Calculations on intermetallic Fe2Ir4Ni3 (space group C2/m, #12) with r2SCAN (remark: not the ground state) yield a magnetic moment of 0.78 μB per atom. With LDA, we obtain for H4CrO2Cl2 (space group C2/m) (spins parallel) a largest spin moment on one atom of 3.663 μB. With r²SCAN+rVV10, we obtain for HfNbSeTe3 (space group Pm, #6) a volume of 27.4 Å³ per atom. With PBEsol, we obtain for CuGaSi2O6 (space group R3, #146) a volume of 8.9 Å³ per atom. With SOGGA, we obtain for intermetallic Ni7Sn (space group Fm-3m, #225) (at 1.5 gigapascals) a density of states within about 0.2 eV of the Fermi level of 1.401 states/eV per atom, a spin polarisation near the Fermi level of -60.83 % and a largest spin moment on one atom of 0.574 μB. Calculations on Ge6Si3C (space group R3m, #160) with PBEsol yield a calculated band gap of 0.00 eV. With PBEsol, we obtain for the manganese copper arsenide MnCu5As (space group P4/mmm, #123) a density of 8.006 g/cm³, a mean distance to the nearest neighbour of 2.509 Å, a lattice constant a of 3.631 Å, a lattice constant c of 7.043 Å and a mean distance from the As site to its 8 nearest neighbours of 2.485 Å. Calculations on MgGaAlSe2TeS (space group P1, #1) with PET-OMAD-S+D3(BJ) (machine-learned potential) yield a volume of 24.5 Å³ per atom. Calculations on CuSiP2 (space group I-42d, #122) with PBEsol yield a volume of 17.5 Å³ per atom. Calculations on Ba2ZrGeO6 (space group I4/mmm) with N12 yield a volume of 12.9 Å³ per atom. With MEAM (force field), we obtain for intermetallic CoPd2 (space group Immm, #71) a bulk modulus of 271 GPa. Experiment gives TlS (I4/mcm) a volume of 25.76 Å³/atom (diffraction). Calculations on tetragonal thallium monosulfide (space group I4/mcm, #140) with r2SCAN yield a volume of 26.7 Å³ per atom.